With PET-OMAD-S (machine-learned potential), we obtain for rock-salt HfC (remark: without LO-TO splitting) an ω_max(Γ) of 401 1/cm.

Calculations on LiGaS2 (R3m) with MACE-MPA-0 (machine-learned potential) (remark: without LO-TO splitting) yield an ω_max(Γ) of 410 1/cm.

With SevenNet-l3i5 (machine-learned potential), we obtain for α-MnS (No. 225) (remark: not the ground state; without LO-TO splitting) an ω_max(Γ) of 181 1/cm. In the lab, it shows a highest zone-centre phonon of 185 cm⁻¹ (rock salt, infrared reflectance).

With CHGNet 0.3.0 (machine-learned potential), we obtain for La2YAlO6 (No. 148) (remark: without LO-TO splitting) an ω_max(Γ) of 664 1/cm.

Calculations on KAg2Cl3 (No. 71) (fixed KNa2Cl3 cell) with r²SCAN (remark: without LO-TO splitting) yield an ω_max(Γ) of 224 1/cm.

Calculations on CsGeFI2 (No. 123) with PET-MAD-S 1.6 (machine-learned potential) (remark: without LO-TO splitting) yield an ω_max(Γ) of 141 1/cm.

With PBE+D3(BJ), we obtain for ordered Ga0.5Al0.5P (No. 115) (fixed GaAlAs2 cell) (remark: without LO-TO splitting) an ω_max(Γ) of 378 1/cm.

With SevenNet-0 (machine-learned potential), we obtain for CaYPS (No. 123) (remark: without LO-TO splitting) an ω_max(Γ) of 259 1/cm.